DFT results

Crystal	Symmetry	Case	Method	Result	measured
barium cadmium bismuth fluoride (BaCdBiF)	P4/nmm	uniaxial strain ε = -1% along [001]	PBE	average volume per atom 27.5 Å³ per atom	-
magnesium manganese titanium oxide (MgMnTi$_{2}$O$_{6}$)	R3	-	rigid-ion Morse (force field)	average volume per atom 10.9 Å³ per atom	-
zinc blende InP	-	uniaxial strain ε = -2.25% along [110]	GW (G0W0 from LDA)	calculated smallest direct gap 1.163 eV	unstrained InP (cubic (-43m), F-43m): band gap = 1.35 eV
Hf$_{2}$SnGeO$_{8}$	Immm	+2.4% axial strain along [100] at fixed cross-section	HSE06@PBE	calculated energy band gap 3.58 eV	-
zirconium chloride (ZrCl$_{4}$)	P2/c	at the lattice parameters of SnCl$_{4}$	PBE+D3(BJ)	mean nearest-neighbor separation 2.395 Å; mean bond length between the Zr site and its 6 nearest neighbours 2.499 Å	-
ordered Ga$_{0.625}$Al$_{0.375}$Se	P3m1	ε$_{biax}$ = +2% in the (0001) plane, all other strains zero	PBEsol+D3(BJ)	harmonic average of the effective mass of holes over crystal directions 0.311 m_0	-
Cs2AgGaCl6	P4/mmm	-	PBEsol	E$_{form}$ -1.39 eV/atom	-
2H-WSe$_{2}$	-	uniaxial strain ε = +1% along [1$\bar{1}$00]	GFN1-xTB (tight binding)	harmonic average of the effective mass of holes over crystal directions 0.742 m_0; strain energy E$_{s}$ 1.028 meV/atom; applied uniaxial stress (σ > 0 for tension) 1.725 GPa	WSe2 (1H monolayer, P63/mmc): hole mass = 0.4 m_e (monolayer, doped, scanning SET compressibility)